Computed values

## Ag3PO4 (P-43n)
DFT-HSE06 results
V/N: 13.9 Å^3/atom
observed: volume 13.68 Å³/atom (diffraction)

## Hf2ZrSnO8 (P-42m)
DFT-r2SCAN results
E_onset (α = 10 μm⁻¹): 4.876 eV
reflectance R at λ = 589 nm: 14.39 %
refractive index at a wavelength of 589 nm: 2.223
k (589 nm): 0.000
refractive index at a wavelength of 193 nm: 2.764
k (193 nm): 0.995

## Ba2Bi2S7 (Imma)
DFT-PBEsol results
V/N: 27.6 Å^3/atom

## KIrTe2 (R-3m)
DFT (LDA) results
remark: doubtful
hole conductivity effective mass (directional harmonic mean): 1.200 m0

## L10 NiFe (P4/mmm), +1.5% strain applied along the [110] axis
MEAM (force field) results
V/N: 11.5 Å^3/atom
observed: unstrained NiFe (P4/mmm): volume 11.49 Å³/atom (diffraction)

## Hf3TiPt6 (Amm2)
DFT-PBEsol results
V/N: 16.8 Å^3/atom

## Bi2RuAlO6 (R-3)
DFT (LDA) results
calculated E_gap: 0.00 eV

## BaPbIrGe2 (I4mm)
DFT-PBEsol results
average DOS within approximately ±0.2 eV of the Fermi level: 0.352 states/eV per atom
GH: 39.57 GPa
Young's modulus (Voigt–Reuss–Hill average): 102.6 GPa
C11: 153.0 GPa
C12: 44.57 GPa
C13: 55.33 GPa

## TaPt2Al3 (P4/mmm)
DFT-PBEsol results
formation energy from the elements: -0.72 eV atom⁻¹

## ordered Ba0.5Sr0.5Al2Te2Se2 (C222)
MACE-MPA-0 (machine-learned potential) results
formation energy from the elements: -1.08 eV atom⁻¹

## ordered Sn0.5Ge0.5Pb3 (Pmm2), at 1.5 GPa
DFT-r2SCAN results
d_max from Pb to its first coordination shell: 2.954 Å
relative change in volume ΔV/V0: -3.984 %

## LiVOsSn (F-43m)
DFT-HSE06 results
conduction-band effective mass: 0.63 m0